First-principles data

| compound | symmetry | system | theory | remark | result | measured |
|---|---|---|---|---|---|---|
| HfZrCSb | P63mc | - | r²SCAN | - | density of states N(E) averaged over approximately E_F ± 0.2 eV 0.471 states/eV per atom | - |
| polar orthorhombic HfO2 | Pca21 | uniaxial strain ε = -0.5% along [100] | r²SCAN | - | cell volume per atom 11.1 Å³ per atom | unstrained HfO2 (P21/c): volume = 11.53 Å³/atom (diffraction) |
| Ni3AgAu2In6 | R-3 | - | GGA-PBEsol | - | E_form -0.13 eV per atom | - |
| CaPtAs | P-6m2 | lattice parameters set to LaPtAs values | r²SCAN | - | e-ph resistivity at room temperature (I ∥ ab) 22.96 μΩ cm; phonon contribution to the c-axis resistivity at room temperature 84.60 μΩ cm; dimensionless electron–phonon coupling λ_el-ph 0.647; mean free path l_e of conduction electrons at room temperature 4.934 nm | unstrained CaPtAs (tetragonal noncentrosymmetric CaPtAs type, I41md): electron–phonon coupling constant = 0.5 (ceramic, by McMillan's formula, specific heat and Tc) |
| VRuPt2 | P4/mmm | lattice parameters set to VFePt2 values | r²SCAN | without LO-TO splitting | highest-frequency Γ mode without LO–TO splitting 233 cm⁻¹ | - |
| RbCl2F | P4/mmm | uniaxial strain ε = +0.5% along [100] | PET-MAD-S 1.6 (machine-learned potential) | - | cell volume per atom 27.0 Å³ per atom | - |
| Al4SbBi3 | P-43m | - | r²SCAN | - | effective mass of electrons 0.03 m₀ | - |
| CaHfIr2Al | I-4m2 | - | SOGGA11 | - | E_form -0.87 eV per atom | - |
| TaZr2C3 | P4/nmm | - | PET-OMat-S (machine-learned potential) | - | cell volume per atom 12.4 Å³ per atom | - |
| Zr2Zn2GaSn | P-6m2 | - | PET-OMAD-S (machine-learned potential) | - | G_H 60.12 GPa; aggregate Young's modulus Y (VRH) 152.0 GPa; stiffness matrix element C11 188.4 GPa; stiffness matrix element C12 79.13 GPa; stiffness matrix element C13 73.76 GPa; stiffness matrix element C33 145.8 GPa | - |
| LaRh2B2N | I4/mmm | - | r²SCAN | - | density of states N(E) averaged over approximately E_F ± 0.2 eV 0.156 states/eV per atom; polarization-averaged intraband plasma energy 4.296 eV; unscreened plasma energy in the basal plane 4.209 eV; Drude ħω_p (c-axis component) 4.466 eV; orientation-averaged ρλ product 20.99 10⁻¹⁶ Ω m²; ab-plane ρ × λ 21.96 10⁻¹⁶ Ω m² | - |
| GdSbO4 | P2/c | - | CHGNet 0.3.0 (machine-learned potential) | without LO-TO splitting | highest-frequency Γ mode without LO–TO splitting 690 cm⁻¹ | - |
| Ni3PdGa8 | Pm-3m | - | r²SCAN | - | lowest optical-branch frequency at the BZ center (negative for an imaginary mode) 103.0 cm⁻¹ | - |
| CsIn2NbTe4 | I-42m | - | GW (G₀W₀@r²SCAN) | - | calculated electronic band gap 2.06 eV | - |
| KTaAs2 | I-42d | +1.6% biaxial strain in the (001) plane | DD-r²SCANH | - | calculated lowest direct bandgap 1.210 eV | - |
| Mo2RhIr | Pmmm | - | vdW-DF-C09 | doubtful: it includes the strain energy of another functional's geometry | E_form -0.26 eV per atom | - |
| ordered Mg0.75Cd0.25Te | P-43m | - | HSE06 | - | calculated electronic band gap 2.70 eV | Mg0.75Cd0.25Te (alloy, F-43m): band gap = 2.8 eV (film) |
| ordered CdSe0.8Te0.2 | R3m | - | HSE06 | - | calculated electronic band gap 0.86 eV | CdSe0.8Te0.2 (alloy, P63mc): band gap = 1.56 eV (film, optical absorption) |
| PdAuAg | I4mm | - | HSE06 | doubtful: it includes the strain energy of another functional's geometry | E_form -0.12 eV per atom | - |
| ZnCN2 | R-3m | - | GGA-PBEsol | - | static dielectric constant 17.0 | - |
| Al2NP | R3m | - | HSE06 | - | E_form -0.74 eV per atom | - |
| YCu4In | F-43m | - | GGA-PBEsol | - | bulk modulus K 118 GPa | - |
| MoVTe4 | P-6m2 | - | SCAN | doubtful: it includes the strain energy of another functional's geometry | E_form -0.32 eV per atom | - |
| Ta2MoWC3 | R3m | - | HISS+SOC | - | density of states N(E) averaged over approximately E_F ± 0.2 eV 0.390 states/eV per atom | - |
| ordered ZnSe0.5Te0.5 | R3m | - | r²SCAN | - | lattice thermal conductivity (κ_xx + κ_yy + κ_zz)/3 at room temperature 11.79 W/mK; κ_lat ⊥ c at room temperature 11.89 W/mK; κ_L along the c axis at room temperature 11.59 W/mK; directionally averaged lattice thermal conductivity at room temperature without isotope scattering 12.35 W/mK | - |
| HfSn2Se6 | R-3 | - | vdW-DF-cx | - | E_form -0.66 eV per atom | - |
| Ag3Mg2BiO6 | C2/m | - | HSE06 | - | lowest optical-branch frequency at the BZ center (negative for an imaginary mode) 77.93 cm⁻¹ | - |
| Cd4Te3O | P-43m | - | HSE06 | doubtful: it includes the strain energy of another functional's geometry | E_form -0.57 eV per atom | - |
| Sc3AuGa2 | P4/mmm | - | PET-OMat-S (machine-learned potential) | without LO-TO splitting | highest-frequency Γ mode without LO–TO splitting 221 cm⁻¹ | - |
| 4H hexagonal Ag | - | under biaxial strain of -2% in the (0001) plane | LDA | doubtful | strain-induced change in total energy 8.998 meV/atom | - |
| PdPtAgIn | I4/mmm | - | LDA | - | calculated electronic band gap 0.00 eV | - |
| SrCaN4 | C2 | - | GGA-PBEsol | - | lowest optical-branch frequency at the BZ center (negative for an imaginary mode) 142.8 cm⁻¹ | - |